Simulation summary

With DFT (PBEsol), we obtain for Pb2CdSeSTe [No. 8] (remark: doubtful: the gap is so narrow that the bands may be inverted) a harmonic average of the effective mass of holes over crystal directions of 0.387 m0.

Calculations on SrCaLa2Cu [No. 123] with HSE06 hybrid DFT yield a V/N of 39.8 Å³/atom.

With DD-RSH-CAM, we obtain for CsKH2I4 [I422] (at 0.5 GPa) a calculated direct band gap of 5.987 eV.

With DFT (PBEsol), we obtain for Hg3SSe2 [No. 44] (remark: without LO-TO splitting) a highest Γ-point phonon frequency of 249 1/cm.

Calculations on ordered AlP0.5As0.5 [No. 160] with PET-MAD-S 1.6+D3(BJ) (machine-learned potential) yield a V/N of 21.4 Å³/atom.

Calculations on zinc germanium dinitride (ZnGeN2) [No. 194] with DFT-LDA yield a lowest zone-center optical phonon frequency (negative if imaginary) of -51.08 1/cm.

With DFT (PBEsol), we obtain for RbMg3ZnPAs2 [No. 25] a V/N of 23.8 Å³/atom.

With rSCAN, we obtain for wurtzite CdSe [P63mc] a calculated energy gap of 1.04 eV. As measured, it has a band gap of 1.7 eV (hexagonal).

Calculations on β-cuprous mercuric iodide [No. 121] with RS-DDH yield a calculated energy gap of 2.09 eV. Experimentally, Cu2HgI4 (I-42m) has a band gap of 1.96 eV (film, optical measurement).

Calculations on SrTaN2 [No. 166] with r2SCAN meta-GGA yield a ρ0λ within the basal plane of 10.58 10⁻¹⁶ Ω m² and a product of resistivity and electron mean free path along the c direction of 17.69 10⁻¹⁶ Ω m².

With B3LYP, we obtain for cubic mercury difluoride a calculated energy gap of 2.98 eV.

Calculations on Y2CuPd [No. 225] with vdW-DF3-opt2 yield a lowest zone-center optical phonon frequency (negative if imaginary) of 75.03 1/cm.

Calculations on InGaBAlP4 [No. 6] with r2SCAN meta-GGA yield a formation energy per atom of -0.29 eV per atom.

Calculations on Pb2NbO4 [No. 139] with MACE-MPA-0 (machine-learned potential) yield a V/N of 15.8 Å³/atom.

With DFT (PBEsol), we obtain for In3Sb2 [No. 164] (remark: without LO-TO splitting) a highest Γ-point phonon frequency of 127 1/cm.

Calculations on AgSiSb [R3m] with HSE06 hybrid DFT yield a calculated energy gap of 1.02 eV.

Calculations on ordered Sr2Sb0.5As0.5 [No. 63] with GAM yield a Voigt–Reuss–Hill shear modulus of 18.45 GPa, a VRH-averaged elastic modulus E of 44.29 GPa, a highest Γ-point phonon frequency of the simulation cell of 156.7 1/cm, a ΔH_mix relative to Sr2Sb (I4/mmm) and Sr2As (I4/mmm) of 11.85 meV/atom, a νH of 0.200 and an isotropic aggregate VP of 3.498 km/s.

Calculations on Mn2FeSn [No. 216] with DFT (PBEsol) (remark: doubtful) yield a total magnetic moment per atom of 0.50 μ_B/atom. When Mn2FeSn (alloy, P63/mmc) is measured, the saturation moment per atom is 1.045 μB (5 K, neutron powder diffraction).

With AM05, we obtain for ordered Cd0.25Zn0.75S0.625Se0.375 [No. 156] an electron band mass of 0.13 m0.

Calculations on LiScPb2O6 [No. 146] (uniaxial strain ∥ [11-20]: -0.8%) with r2SCAN meta-GGA (remark: without LO-TO splitting) yield a highest Γ-point phonon frequency of 593 1/cm.

With r2SCAN+D4, we obtain for CsLaO2 [P63/mmc] a formation energy per atom of -2.85 eV per atom.

Calculations on Sr2CdCl6 [No. 162] (P = 1.5 GPa) with r2SCAN+D3(BJ) (remark: without LO-TO splitting) yield a highest Γ-point phonon frequency of 216 1/cm.

Calculations on MgZn2CdS2Se2 [Pm] with r2SCAN meta-GGA yield a calculated direct band gap of 2.017 eV.

With DFT-LDA, we obtain for tetragonal platinous sulfide a V/N of 17.9 Å³/atom. Experimentally, PtS (P42/mmc) has a volume of 18.36 Å³/atom (diffraction).